TaFePtPd [I$\bar{4}$m2], +2% isotropic strain within the (001) plane / LDA / magnetic moment: 0.39 μB per atom
copper indium oxide [R$\bar{3}$m], with the lattice vectors of CuTlO$_{2}$ / BEEF-vdW (remark: without LO-TO splitting) / highest zone-center phonon: 521 cm⁻¹; vs expt.: unstrained CuInO2 (3-layer polytype, R-3m): highest zone-centre phonon = 678 cm⁻¹ (powder, Raman)